formula, space group, method, bulk modulus K [GPa], measured
beta-FeB, Pnma, DFT (r2SCAN), 237, "bulk modulus = 248 GPa (powder, X-ray diffraction in a diamond anvil cell to 24 GPa)"